[PBE+D3(BJ)] Mo₃ReS₈ [Pmm2], under biaxial strain of +1% in the (010) plane: lattice parameter a = 3.165 Å, cell length b = 11.99 Å, unit cell dimension c = 5.504 Å, density ρ = 5.806 g/cm³, average nearest-neighbour interatomic distance = 2.396 Å, minimum first-shell distance around Mo = 2.400 Å
[GGA-PBE] Ni₂GeSi [Pmn2₁], under biaxial strain of +1.5% in the (001) plane: average volume per atom = 13.1 Å³ per atom
[DFT-LDA] HfZrO₄ [Cmmm]: static ε_r = 28.2; vs measured: Hf0.5Zr0.5O2 (ferroelectric orthorhombic, Pca21): static permittivity 40 (film, 10 nm, C-V measurement)
[DFT-LDA] Cu2AuIn2 [P3m1], -1% biaxial strain in the (10-10) plane: near-Fermi-level density of states (DOS, window half-width ≈ 0.2 eV) = 0.253 states/eV per atom
[DFT-LDA] γ-LiAlO₂ (remark: doubtful: it includes the strain energy of another functional's geometry): E_f = -2.98 eV/atom; vs measured: formation enthalpy -1188.7 kJ/mol (γ, 298.15 K, solution calorimetry)
[GGA-PBEsol] SnSiO4 [Pmn21], -0.75% biaxial strain in the (100) plane: longest center-to-vertex distance in the Sn coordination polyhedron = 2.066 Å, ε_zz (z normal to the (100) plane) = 0.530 %
[PET-MAD-S 1.6 (machine-learned potential)] NaCl-type SnP: G_H = 40.62 GPa, Young's modulus E in the Hill approximation = 102.7 GPa, single-crystal elastic constant C11 = 151.3 GPa, single-crystal elastic constant C12 = 33.11 GPa, single-crystal elastic constant C44 = 31.48 GPa, Poisson's ratio (Voigt–Reuss–Hill average) = 0.264
[DFT-LDA] B3 MgO: calculated lowest direct band-gap energy E_dir = 3.579 eV; vs measured: MgO (rock-salt, Fm-3m): band gap 7.8 eV (approximate)
[rev-vdW-DF2] MnNiS₂ [R3m] (remark: not the ground state): net magnetic moment μ = 0.58 μB per atom
[DFT-LDA] MgZnO₂ [R3̄m], uniaxial [0001] strain of +1%: relative permittivity ε_r (electronic contribution, averaged over directions) = 4.176, long-wavelength refractive index n_∞ averaged over polarisation directions = 2.044, refractive index difference n_e − n_o = -0.030
[GGA-PBEsol] Ag₄CuAl₅ [P6̄m2], +2.25% shear, axes [112̄0] and [0001]: average nearest-neighbour interatomic distance = 2.680 Å, minimum first-shell distance around Ag = 2.741 Å, longest center-to-vertex distance in the Ag coordination polyhedron = 2.898 Å
[GGA-PBEsol] HfSiO₄ [C2/c]: m_e* = 0.70 m₀
[GGA-PBE] 2H-SiC, under biaxial strain of +2% in the (0001) plane (remark: without LO-TO splitting): maximum zone-center phonon frequency (no LO-TO splitting) = 802 cm-1; vs measured: unstrained SiC (3-layer polytype, F-43m): highest zone-centre phonon 795 cm⁻¹ (Raman)
[DFT-LDA] IrNi₃Si₂ [P3̄m1] (remark: doubtful: it includes the strain energy of another functional's geometry): E_f = -0.54 eV/atom
[revPBE] Cs2AgLaCl6 [Fm-3m]: calculated energy band gap = 3.60 eV
[r²SCAN+rVV10] PtBi₂ [I4/mmm], under biaxial strain of +2% in the (001) plane: near-Fermi-level density of states (DOS, window half-width ≈ 0.2 eV) = 0.427 states/eV per atom, direction-averaged in-plane stress σ_ip (positive for tension) = 1.656 GPa
[LAK] Sb₂PI [R3̄m], external pressure of 4.5 GPa: calculated energy band gap = 0.00 eV
[HSE06@PBE] Ba₄TeSe₃ [Pm3̄m]: calculated energy band gap = 2.59 eV
[PET-MAD-S 1.6 (machine-learned potential)] MgCdSSe [R3m]: average volume per atom = 20.3 Å³ per atom
[DFT-LDA] Rb₂Te [P6₃/mmc], external pressure of 1.5 GPa: wavenumber of the lowest-lying optical phonon at the Brillouin zone centre (negative if imaginary) = 50.07 cm-1
[MACE-MPA-0 (machine-learned potential)] hexagonal GdH₃O₃, +1% biaxial (0001) strain at constant perpendicular cell length: strain-induced change in total energy = 0.681 meV/atom, direction-averaged in-plane stress σ_ip (positive for tension) = 1.195 GPa
[GGA-PBE] Cr2OSe [P-4m2], spins alternating (110) planes (remark: doubtful: it includes the strain energy of another functional's geometry): energy referenced to the state obtained from a ferromagnetic (FM) initial guess = -209.5 meV per Cr atom
[r²SCAN] kawazulite (Bi₂SeTe₂) (remark: doubtful: it includes the strain energy of another functional's geometry): E_f = -0.34 eV/atom; vs measured: formation enthalpy -101.6 kJ/mol (powder, 298 K, EMF of concentration cells)
[MACE-MPA-0+D3(BJ) (machine-learned potential)] O3-NaCrO2 [R-3m], -2% uniaxial strain along [1-100] (remark: not the ground state): wavenumber of the lowest-lying optical phonon at the Brillouin zone centre (negative if imaginary) = 183.3 cm-1
[WC] BaCuSeF [P4/nmm]: calculated energy band gap = 1.57 eV; vs measured: band gap 3.0 eV (298 K, bulk sample, undoped)
[PET-MAD-S 1.6+D3(BJ) (machine-learned potential)] β-HgS [F-43m]: average volume per atom = 25.7 Å³ per atom; vs measured: volume 25.05 Å³/atom (diffraction)
[GGA-PBE] Y2GaSn2As [Amm2], -2.4% uniaxial strain along [100]: longest center-to-vertex distance in the Y coordination polyhedron = 3.462 Å, mean ε_trans = 0.661 %
[PET-OMAD-S+D3(BJ) (machine-learned potential)] InGaS₂ [P3̄m1], using the InGaSe₂ cell parameters (remark: without LO-TO splitting): maximum zone-center phonon frequency (no LO-TO splitting) = 300 cm-1
[PET-OMat-S (machine-learned potential)] TiNbMo₂ [C2/m]: E_f = -0.06 eV/atom
[GGA-PBE] PdNiSi [F-43m]: E_f = -0.15 eV/atom
[EAM (force field)] AgCuAl [P3m1]: compression modulus = 120 GPa
[SevenNet-l3i5 (machine-learned potential)] PbCd₂Se₃ [Imm2]: compression modulus = 39 GPa